Computed values

Within DFT-PBE, θ-Fe4Al13 [C2/m] is found to have an a of 15.431 angstrom, a lattice parameter b of 8.030 angstrom, a unit-cell edge length c of 12.429 angstrom and a β of 107.69 °. Measurements on Fe4Al13 (C2/m) find a = 15.495, b = 8.084, c = 12.491 Å (monoclinic, powder XRD, on the paper's own axes).
Heusler Pd2HfAl [Fm-3m] was studied in vdW-DF2, where its a equals 6.566 angstrom. In the lab, it shows a = 6.37 Å (L2_1, polycrystal, powder XRD Rietveld).
Within DFT (LDA), A15 SnV<sub>3</sub> is found to have an a of 4.852 angstrom. Experiment gives it a = 4.99 Å (polycrystal, powder X-ray diffraction).
monoclinic GdNO<sub>5</sub>H<sub>2</sub> [P2<sub>1</sub>] was studied in HSE06+D3, where its a equals 6.280 angstrom, its lattice parameter b equals 3.718 angstrom, its unit-cell edge length c equals 7.651 angstrom and its β equals 96.92 °.
orthorhombic HgGdCsSe<sub>3</sub> [Cmcm] was studied in optB86b-vdW, where its a equals 4.279 angstrom, its lattice parameter b equals 15.808 angstrom and its unit-cell edge length c equals 11.082 angstrom. Experimentally, it has a = 4.276, b = 15.877, c = 11.114 Å (153 K, diffraction, on the paper's own axes).
Within r2SCAN+rVV10, full-Heusler AlVMn<sub>2</sub> is found to have an a of 6.032 angstrom. As measured, it has a = 5.932 Å (L2_1).
rock salt BaTe was studied in PBE+D3, where its a equals 6.968 angstrom. When it is measured, a = 6.99 Å (rock-salt, 298 K).
B33 PdZr was studied in MS2, where its a equals 3.337 angstrom, its lattice parameter b equals 10.356 angstrom and its unit-cell edge length c equals 4.349 angstrom.
hexagonal Co<sub>3</sub>V [P6<sub>3</sub>/mmc] was studied in vdW-DF-cx, where its a equals 4.917 angstrom and its unit-cell edge length c equals 11.985 angstrom. In experiments on it, a = 5.032, c = 12.27 Å (diffraction).
Within SCAN, rutile ZnF2 [P42/mnm] is found to have an a of 4.697 angstrom and a unit-cell edge length c of 3.115 angstrom. When ZnF2 (P42/mnm) is measured, a = 4.715, c = 3.131 Å.
trigonal ZrRb<sub>2</sub>F<sub>6</sub> [P-3m1] was studied in BEEF-vdW, where its a equals 6.321 angstrom and its unit-cell edge length c equals 5.004 angstrom. When it is measured, a = 6.16, c = 4.82 Å (diffraction).
Within rVV10, beta-PdH is found to have an a of 4.169 angstrom. Experiment gives it a = 4.11 Å (β, NaCl type, extrapolated to stoichiometric PdH).